First-principles data

Crystal	Space group	Method	Mean atomic volume [A^3/atom]	experimental value
strontium tin oxide (SrSn2O3)	#11	PBEsol	17.1	-
Cu2Na2TeO6	#12	PET-OMat-S (machine-learned potential)	12.9	volume 12.23 Å³/atom (200 K, diffraction)